DFT (PBE) predicts that URu3B2 (P6/mmm) has a formation energy of -0.5 eV/atom.
r2SCAN meta-GGA predicts that GdIr6B3 (P-6) has a formation energy of -0.4 eV/atom.
r2SCAN meta-GGA gives monoclinic FeNiO₆Y₂ (P2₁/c, No. 14) a formation energy of -2.7 eV/atom.
r2SCAN meta-GGA gives orthorhombic Bi₃CuSm₅ (Pnma, No. 62) a formation energy of -0.8 eV/atom.
rev-vdW-DF2 gives rhombohedral NaS₂Zr (R3̄m, No. 166) a formation energy of -1.6 eV/atom.
DFT (PBE) predicts that orthorhombic Au₂Y (Imma, No. 74) (spin-restricted) has a formation energy of -0.8 eV/atom. As measured, Au2Y (I4/mmm) has a formation enthalpy of -253.8 kJ/mol (high-temperature direct synthesis calorimetry).
PBE0 gives B2SO6 (P43212) a formation energy of -1.8 eV/atom.
DFT (PBE) predicts that rhombohedral Ac₂Cl₉Cs₃ (R3m, No. 160) has a formation energy of -2.3 eV/atom.
DFT (PBE) predicts that Ca9Ge (Cmcm) has a formation energy of -0.1 eV/atom.
r2SCAN meta-GGA gives orthorhombic NaSe₃Ta (Pnma, No. 62) (spin-restricted) a formation energy of -1.0 eV/atom.
r2SCAN meta-GGA predicts that hexagonal Cu₃KTe₂ (P6₃/mmc, No. 194) has a formation energy of -0.3 eV/atom.
r2SCAN meta-GGA predicts that MnCr2TiS6 (R3) has a formation energy of -1.1 eV/atom.
DFT (PBE) gives tetragonal GaReSi (P4/nmm, No. 129) a formation energy of -0.3 eV/atom.
r2SCAN meta-GGA gives Ca2HgSi (Fm-3m) a formation energy of -0.5 eV/atom.
r2SCAN+U gives tetragonal NiO₆Si₂Sr (I4/m, No. 87) a formation energy of -2.7 eV/atom.
DFT (PBE) predicts that tetragonal F₅SnTl₃ (I4cm, No. 108) has a formation energy of -1.9 eV/atom.